Computed values

| crystal | symmetry | case | experiment | functional | remark | result |
|---|---|---|---|---|---|---|
| Ca4La4IrRu intermetallic | I4/mmm, #139 | +1% (001) biaxial strain, out-of-plane dimension fixed | - | PET-OMat-S (machine-learned potential) | - | strain-induced change in total energy 2.261 meV atom⁻¹; direction-averaged in-plane stress σip (positive for tension) 0.975 GPa |
| ordered Hg0.8Zn0.2S0.8Te0.2 | Imm2, #44 | - | - | GAM | - | volume per atom 28.5 Å³/atom |
| Hg6S5Se | P31m, #157 | constrained to the Cd6S5Se lattice | - | HSE12 | - | calculated minimum direct band gap 0.729 eV |
| ZrSi2C3 | Imm2, #44 | - | - | PET-OMat-S (machine-learned potential) | without LO-TO splitting | highest-frequency Γ mode without LO–TO splitting 774 cm^-1 |
| PdPt5Fe2 | I4/mmm | - | - | EAM (force field) | not the ground state | arithmetic mean of the Voigt and Reuss shear moduli 76.73 GPa; Hill-averaged Young's modulus 210.3 GPa; single-crystal elastic constant C11 384.5 GPa; single-crystal elastic constant C12 186.5 GPa; single-crystal elastic constant C13 236.4 GPa; single-crystal elastic constant C33 340.9 GPa |
| L21 AlCu2Ti | - | under uniaxial strain of +1.5% in the [110] direction | - | DFT (r2SCAN) | - | mass density 6.234 g cm⁻³; mean nearest-neighbor separation 2.584 Å; shortest Cu–X distance (X in the first shell) 2.583 Å; first-shell Cu bond distance (max.) 2.607 Å; avg. transverse strain εT -0.449 % |
| cubic silicon hexaboride | - | - | - | PET-OMat-S (machine-learned potential) | - | lowest zone-centre optic mode frequency (negative when imaginary) -231.6 cm^-1 |
| KSnAs | P3m1 | - | KSnAs (P63mc): volume = 31.21 Å³/atom (diffraction) | DFT (PBEsol) | - | volume per atom 31.1 Å³/atom |
| NaCuC2 (sodium copper carbide) | P4/mmm, #123 | +2% (110) biaxial strain, out-of-plane dimension fixed | - | DFT (PBEsol) | - | strain-induced change in total energy 10.14 meV atom⁻¹; direction-averaged in-plane stress σip (positive for tension) 4.526 GPa |
| CuPt3Cd8 intermetallic | Pm-3m, #221 | - | - | hybrid DFT (HSE06) | - | calculated band gap Eg 0.00 eV |
| wurtzite-stannite CdCu2SiSe4 | - | +2% strain along [100], no Poisson relaxation | - | hybrid DFT (HSE06) | - | lowest zone-centre optic mode frequency (negative when imaginary) 43.90 cm^-1 |
| NiCuTe (nickel copper telluride) | P4/nmm, #129 | - | - | hybrid DFT (HSE06) | - | formation energy per atom -0.18 eV atom⁻¹ |